Computed values

WSiC2 (P3m1), P3m1 order with 38% unlike pairs by PBEsol => average volume per atom 11.5 Å³/atom
rhombohedral Al5 P3 Sb2 (R3m) by PBEsol => average volume per atom 23.7 Å³/atom
orthorhombic As1 Ni1 S1 (Immm) by PBEsol => average volume per atom 16.5 Å³/atom [measured: As1 Ni1 S1 (P213): volume = 15.28 Å³/atom (diffraction)]
tetragonal BaTiO3 (P4mm), +0.8% biaxial strain in the (100) plane by PBEsol => average volume per atom 12.8 Å³/atom [measured: unstrained BaTiO3 (P4mm): volume = 12.86 Å³/atom (diffraction)]
orthorhombic N5 Ti3 V2 (Immm) by PBEsol => average volume per atom 9.0 Å³/atom
cubic Mg3 P1 (Pm-3m) by LDA => average volume per atom 18.0 Å³/atom
low cristobalite (SiO2) by PET-OMat-S+D3(BJ) (machine-learned potential) => average volume per atom 13.9 Å³/atom [measured: volume = 14.11 Å³/atom (10 K, diffraction)]
monoclinic Pb4 S1 Se1 Te2 (Pm) by rev-vdW-DF2 => average volume per atom 31.5 Å³/atom
trigonal Al1 Ga1 N2 (P3m1), -2% biaxial strain parallel to (0001) by PET-MAD-S 1.6 (machine-learned potential) => average volume per atom 10.6 Å³/atom
rhombohedral Al1 Ga1 O6 Sc2 (R3) by PBEsol => average volume per atom 10.3 Å³/atom
bct Sn (I4/mmm) by PBEsol => average volume per atom 26.2 Å³/atom [measured: volume = 29.51 Å³/atom (diffraction)]
orthorhombic B12 Fe5 Tb8 (Immm) by PBE => average volume per atom 13.8 Å³/atom
trigonal As1 Ga3 P2 (P3m1), -1.6% biaxial strain parallel to (0001) by GFN1-xTB (tight binding) => average volume per atom 22.4 Å³/atom
rhombohedral C3 Si7 (R3m), -1.5% biaxial strain parallel to (0001) by BLYP => average volume per atom 14.4 Å³/atom
tetragonal Cu1 Ga1 O2 (P4mm) by LDA => average volume per atom 10.9 Å³/atom [measured: Cu1 Ga1 O2 (R-3m): volume = 11.32 Å³/atom (diffraction)]
Y2PdInSn4 (P4/mmm), -1.5% uniaxial strain along [110] by PBEsol => average volume per atom 22.8 Å³/atom
GeO2 (Cc), +1.5% biaxial strain in the (001) plane by PET-OMAD-S (machine-learned potential) => average volume per atom 16.7 Å³/atom [measured: unstrained GeO2 (P42/mnm): volume = 9.26 Å³/atom (diffraction)]
hexagonal N2 Nb1 Ta1 (P-6m2) by PET-MAD-S 1.6 (machine-learned potential) => average volume per atom 10.8 Å³/atom
orthorhombic Hf1 O2 (Pbca), +1.6% biaxial strain parallel to (001) by SevenNet-0 (machine-learned potential) => average volume per atom 11.9 Å³/atom [measured: unstrained Hf1 O2 (Pbca): volume = 11.04 Å³/atom (diffraction)]
monoclinic Ge2 Sb2 Se2 Te3 (Cm), +1.2% biaxial strain parallel to (001) by PBEsol => average volume per atom 28.5 Å³/atom
orthorhombic Cu2 K1 Nb1 Se4 (Ama2), under 1 GPa pressure by PBE => average volume per atom 25.6 Å³/atom [measured: Cu2 K1 Nb1 Se4 (Ama2) at ambient pressure: volume = 25.42 Å³/atom (diffraction)]
cubic Ag2 Ni1 Sn1 (Fm-3m), under 6 GPa pressure by PET-OMat-S (machine-learned potential) => average volume per atom 16.4 Å³/atom
monoclinic Al1 B2 N4 Y1 (Pm) by PET-OMat-S (machine-learned potential) => average volume per atom 10.6 Å³/atom
orthorhombic Ag3 Cu3 Sn2 (Pmm2) by PBEsol => average volume per atom 16.1 Å³/atom